formula & symmetry & case & functional & remark & result & experiment \\
\hline
WAlO4 & Cmmm & -0.75% uniaxial strain along [010] & r²SCAN & - & volume per atom 9.9 Å3/atom & unstrained WAlO4 (C2/m): volume = 9.78 Å³/atom (diffraction) \\
Fe3CoSi4 & R3, #146 & - & PBEsol & - & average DOS within approximately ±0.2 eV of the Fermi level 0.804 states/eV per atom; spin polarization around the Fermi energy 13.43 %; VRH shear modulus G 131.6 GPa; Hill-averaged Young's modulus 330.8 GPa; second-order elastic constant C11 406.5 GPa; second-order elastic constant C12 142.1 GPa & - \\
LaGa2Sb & P4/mmm, #123 & - & SevenNet-l3i5 (machine-learned potential) & - & bulk modulus 54 GPa & - \\
BaCaIrZn6 & P3m1 & - & HSE06 & - & volume per atom 20.6 Å3/atom & - \\
Ti4VIn3 & I4/mmm, #139 & - & PBEsol & - & lowest optical-branch frequency at the BZ center (negative for an imaginary mode) 96.47 1/cm & - \\
Al2TeS4 & C2/m & +1.5% shear strain between [010] and [100] & GLLB-SC & - & electron effective mass m* 0.49 m_0 & - \\
Ba2RuZnO6 & Fm-3m, #225 & - & r2SCAN+D3(BJ)-ATM & not the ground state & formation energy per atom -2.10 eV per atom & - \\
La2GaNiO6 & R-3, #148 & - & PET-OMat-S (machine-learned potential) & - & volume per atom 12.0 Å3/atom & - \\
Fe2Ga3 & P-3m1, #164 & - & PBEsol & - & lowest optical-branch frequency at the BZ center (negative for an imaginary mode) 92.54 1/cm & - \\
MgCd4Se2Te3 & R3m & - & r²SCAN & - & hole effective mass mh* harmonically averaged over directions 0.308 m_0 & - \\
Ba2MoWO6 & Fm-3m, #225 & - & r²SCAN & - & volume per atom 13.5 Å3/atom & - \\
monoclinic Nb6C5 & C2/m & - & HSE06 & - & volume per atom 12.0 Å3/atom & volume = 12.00 Å³/atom (diffraction) \\
arsenopyrite-type RhSb2 & - & under uniaxial strain of -2.4% in the [100] direction & PBEsol+DMFT & - & highest long-lived on-site d-electron moment in the paramagnetic (PM) phase 0.000 μB; maximum equal-time d-shell moment 1.143 μB; quasi-particle mass in units of the bare band mass 1.034 & - \\
InB6N4As3 & Imm2 & - & PET-OMAD-S (machine-learned potential) & - & volume per atom 10.1 Å3/atom & - \\
TmMn2Sn2 & I4/mmm & - & PET-OMat-S (machine-learned potential) & - & second-order elastic constant C44 33.62 GPa; VRH Poisson's ratio 0.331 & - \\
Mg2Co2Si & P4/mbm, #127 & - & r²SCAN & - & lowest optical-branch frequency at the BZ center (negative for an imaginary mode) 135.1 1/cm & - \\
Fe7Ni & P2/m, #10 & - & MACE-MPA-0 (machine-learned potential) & - & bulk modulus 193 GPa & - \\
rutile-type TaO2 & - & - & optB86b-vdW & - & average DOS within approximately ±0.2 eV of the Fermi level 0.384 states/eV per atom & - \\
KAcFeH6 & P3m1, #156 & - & mBEEF & doubtful: it relaxed to a cell whose proportions differ from the given one's by over 8% & hole effective mass mh* harmonically averaged over directions 9.112 m_0 & - \\
SbGaO2Se & P4mm, #99 & +1.5% equibiaxial strain in (001) & PBEsol & - & optical transition energy (median) 4.134 eV; strain energy Es 5.106 meV per atom; average of the two in-plane principal stresses (tension taken as positive) 3.376 GPa & - \\
Cs2La2Bi2S & I4/mmm, #139 & - & SOGGA & - & average DOS within approximately ±0.2 eV of the Fermi level 0.521 states/eV per atom & - \\
Cs3WO8 & I-42m, #121 & - & r²SCAN & - & reflectance R at λ = 589 nm 7.092 %; 589 nm refractive index 1.726; extinction coefficient κ (λ = 589 nm) 0.002; 193 nm refractive index 1.844; extinction coefficient κ (λ = 193 nm) 1.189 & - \\
ZrSnPt3Se10 & P3m1 & - & LDA & - & average DOS within approximately ±0.4 eV of the Fermi level 0.206 states/eV per atom & - \\
Cu2AgSb & P4/mmm & - & PBEsol & - & bulk modulus 118 GPa & - \\